First-principles data

- scandium yttrium aluminum nitride (Sc3Y3AlN7) in Cm: PET-MAD-S 1.6 (machine-learned potential) shear modulus (VRH average) 119.1 GPa, aggregate Young's modulus Y (VRH) 286.7 GPa, Voigt-Reuss-Hill Poisson ratio ν_VRH 0.203, aggregate compressional wave velocity V_P 7.995 km s⁻¹, isotropic aggregate V_S 4.880 km s⁻¹, Θ_D (elastic) 691.6 K
- calcium tantalum oxide (CaTa2O6) in P4_2/mnm: MACE-MPA-0 (machine-learned potential) V/N 13.0 Å3/atom [observed: CaTa2O6 (Pnma): volume 12.41 Å³/atom (diffraction)]
- tantalum tungsten chromium carbide (TaWCrC) in P-3m1, P-3m1 ordered phase, 17% dissimilar pairs: MACE-MPA-0 (machine-learned potential) E_rel (reference: P-3m1 ordering, 0% unlike pairs) -0.469 meV/atom
- 4H-SiC in P63mc: non-SCC DFTB (tight binding) total energy with respect to the R3m structure 2.14 meV/atom